1. Pb3 S7 Ti2 in I4/mmm, #139: PBEsol ΔH_f -0.8 eV per atom
2. C1 Ge3 in P-3m1, #164: r2SCAN+rVV10 (remark: doubtful: it includes the strain energy of another functional's geometry) ΔH_f 1.0 eV per atom
3. Cd2SSe in Pmc21, Pmc21 order with 25% unlike pairs: BLYP V/N 30 Å³/atom
4. Cs2 Ge3 O9 Ti1 in P63/m, #176, biaxially strained by -0.75% in the (0001) plane: PET-MAD-S 1.6 (machine-learned potential) V/N 16 Å³/atom; vs experiment: unstrained Cs2 Ge3 O9 Ti1 (P63/m): volume 15.46 Å³/atom (diffraction)
5. Cu3S2Se in P-6m2, -2.4% uniaxial strain along [0001]: PBEsol electronic density of states near the Fermi level (within about 0.4 eV) 0.319 states/eV per atom, strain energy 5.827 meV/atom
6. Ga1 In1 O3 in R32, #155, biaxially strained by +2% in the (0001) plane: LDA (remark: doubtful) hole effective mass (harmonic mean over directions) 2.506 mₑ
7. Zr2TiSiO8 in Cmm2: rigid-ion Morse (force field) lowest optical phonon frequency at Γ (imaginary shown as negative) 179.8 1/cm
8. Al4As3Sb in R3m, -2% biaxial strain in the (0001) plane: GFN1-xTB (tight binding) strain energy 7.340 meV/atom, average in-plane normal stress (+ tensile, − compressive) -2.696 GPa
9. chalcopyrite CuGaSe2, biaxially strained by +1.6% in the (001) plane: PBEsol (remark: without LO-TO splitting) ω_max(Γ) 237 1/cm; vs experiment: unstrained CuGaSe2 (I-42d): highest zone-centre phonon 257 cm⁻¹ (polarised infrared reflectivity)
10. Co1 Cu2 Ti1 in Pmmm, #47, +1.5% axial strain in the [100] direction: WC calculated band-gap energy 0.0 eV
11. Ga1 In1 P2 in P-4m2, #115: revPBE+D3(BJ) (remark: doubtful: it includes the strain energy of another functional's geometry) ΔH_f -0.2 eV per atom
12. Na2CO3 in P63/mmc, +1.5% biaxial strain in the (0001) plane: WC hole effective mass (harmonic mean over directions) 2.181 mₑ
13. Hg1 Se2 Zn1 in P3m1, #156, biaxially strained by +0.8% in the (0001) plane: PBE strain energy 0.704 meV/atom, average in-plane normal stress (+ tensile, − compressive) 0.636 GPa
14. Be15 Cu8 V6 in Fm-3m, #225: PBE V/N 10 Å³/atom
15. La1 O4 Ta1 in P-4m2, #115: PBE V/N 13 Å³/atom; vs experiment: La1 O4 Ta1 (Cmc21): volume 13.72 Å³/atom (diffraction)
16. Mn3 N1 Pt1 in R-3m, #166, under an applied pressure of 16 GPa: PBEsol magnetic moment per atom 0.0 μ_B/atom